[DFT (r2SCAN)] W2AlInO8 (Cm): onset of strong absorption (10 per μm) = 3.038 eV, refractive index at 589 nm = 2.633, extinction coefficient at 589 nm = 0.038, refractive index at 193 nm = 1.764, extinction coefficient at 193 nm = 0.775
[SevenNet-0 (machine-learned potential)] La2NiAuGe4 (Amm2): lowest optical phonon at the zone centre (negative if imaginary) = 42.82 cm⁻¹
[rev-vdW-DF2] TaTiVWS₈ (P2/m, monoclinic): volume = 18.2 Å³ per atom
[DFT (r2SCAN)] Fr2PdF6 (Fm-3m): electron effective mass = 3.74 electron masses
[rev-vdW-DF2] Se₂I (C2/m, monoclinic): mean distance from the I site to its 2 nearest neighbours = 2.903 Å
[hybrid DFT (HSE06)] Al₅PAs₄ (R3̄m, rhombohedral), +1.2% uniaxial strain along [0001]: density of states within about 0.2 eV of the Fermi level = 0.267 states/eV per atom
[PBE0] CuSiO₃ (Pmma, orthorhombic), -2.4% biaxial strain in the (001) plane (remark: not the ground state): largest spin moment on one atom = 0.749 μB
[DFT (PBEsol)] Cd₆Zn₄Se₂TeS₇ (Pm, monoclinic): volume = 23.9 Å³ per atom
[DFT (r2SCAN)] BaRu₂Ga₅ (Immm, orthorhombic): formation energy = -0.38 eV per atom
[DFT (r2SCAN)] Al₇P₆Sb (Cm, monoclinic): hole mass (harmonic mean over directions) = 0.358 m_e
[PET-OMat-S (machine-learned potential)] CaRuC (P4/nmm, tetragonal): volume = 19.1 Å³ per atom
[DFT (PBEsol)] 4H-Ge, +1.5% shear strain between [0001] and [11-20] (remark: without LO-TO splitting): highest zone-center phonon = 287 cm⁻¹; vs expt.: unstrained Ge (diamond, Fd-3m): highest zone-centre phonon = 300.6 cm⁻¹ (Raman)
[HSE06+D3(BJ)] UO₂Br (Cmcm, orthorhombic): volume = 20.0 Å³ per atom; vs expt.: volume = 20.63 Å³/atom (diffraction)
[DFT (LDA)] ZrPo (P63/mmc), +1.5% uniaxial strain along [1-100], other dimensions held (remark: doubtful): mean Fermi velocity = 3.119 10⁵ m/s
[PET-OMat-S+D3(BJ) (machine-learned potential)] Bi₅SbS₄Te₅ (P3m1, trigonal): bulk modulus = 39 GPa
[DFT (LDA)] Ti2MoGe2Si4 (C222), +1.5% biaxial strain in the (100) plane: density of states within about 0.2 eV of the Fermi level = 0.327 states/eV per atom
[TM] LaVO₃ (Imma, orthorhombic): magnetic moment = 0.00 μB per atom
[PBEsol+SOC] UIr (P2₁/c, monoclinic), +4.5% uniaxial strain along [010] (remark: doubtful): magnetic moment = 0.43 μB per atom; vs expt.: unstrained UIr (P21/c): saturation moment per atom = 0.25 μB (2 K, magnetisation along the easy axis)
[DFT (r2SCAN)] NiAs-type CrS (P6₃/mmc, hexagonal), on the lattice of NbS: magnetic moment = 1.94 μB per atom
[hybrid DFT (HSE06)] Sc₂CrAuC (Cmmm, orthorhombic), spins parallel: density of states within about 0.4 eV of the Fermi level = 0.340 states/eV per atom, spin polarisation near the Fermi level = -8.08 %, largest spin moment on one atom = 2.354 μB
[PET-OMAD-S (machine-learned potential)] CdZrCu4 (F-43m): lowest optical phonon at the zone centre (negative if imaginary) = 101.5 cm⁻¹
[DFT (PBEsol)] MgHgZn₂O₄ (I4̄2m, tetragonal): formation energy = -1.44 eV per atom
[DFT (PBEsol)] Lu₄AsTe₃ (Cmmm, orthorhombic), at 1 GPa: volume = 25.2 Å³ per atom
[TM] ZnCN₂ (R3̄m, rhombohedral): median energy of the optical transitions = 6.818 eV